{"formula": "zinc-blende TiC", "sg": "F-43m", "xc": "LDA+SOC", "remark": "without LO-TO splitting", "highest Γ-point phonon frequency [1/cm]": 577}
{"formula": "Sr2TaSnO6", "sg": "P4/mmm", "case": "at 2.5 GPa", "xc": "DFT (PBE)", "lattice constant a [Å]": 4.100, "lattice parameter c [Å]": 8.267, "crystal density [g/cc]": 6.821, "average distance from each atom to its closest neighbor [Å]": 2.186}
{"formula": "Ag₃In₂CoO₆", "sg": "C2/m", "case": "lattice parameters set to Na₃In₂CoO₆ values", "xc": "DFT-LDA", "density of states N(E) averaged over approximately E_F ± 0.4 eV [states/eV per atom]": 0.368}
{"formula": "indium monophosphide", "xc": "DFT (PBE)", "Poisson's ratio from the Hill-averaged bulk and shear moduli": 0.276, "hardness (Vickers, empirical estimate) [GPa]": 4.795, "longitudinal sound velocity v_l (polycrystalline) [km s⁻¹]": 4.726, "aggregate shear-wave velocity V_S [km s⁻¹]": 2.629, "θ_D^el [K]": 292.9, "measured": "Poisson's ratio 0.36, Knoop hardness 5.4 GPa, longitudinal speed of sound 5.13 km/s (zincblende, 300 K), transverse speed of sound 3.1 km/s (zincblende, 300 K), Debye temperature 420 K"}
{"formula": "MoReTe₄", "sg": "P6̄m2", "xc": "PBE+D3(BJ)", "volume per atom [Å^3/atom]": 24}
{"formula": "ZrO2", "sg": "Pca21", "case": "+0.75% uniaxial strain along [001]", "xc": "rigid-ion Morse (force field)", "volume per atom [Å^3/atom]": 11, "measured": "unstrained ZrO2 (Pca21): volume 11.28 Å³/atom (diffraction)"}
{"formula": "HfZr₅Ti₄Si₆", "sg": "Amm2", "xc": "DFT (PBE)", "longest Si bond length in the first coordination shell [Å]": 3.101}
{"formula": "scandium orthoaluminate", "sg": "I4/mcm", "case": "P = 16 GPa", "xc": "rigid-ion Morse (force field)", "volume per atom [Å^3/atom]": 9, "measured": "ScAlO3 (Pnma) at ambient pressure: volume 9.30 Å³/atom (293 K, diffraction)"}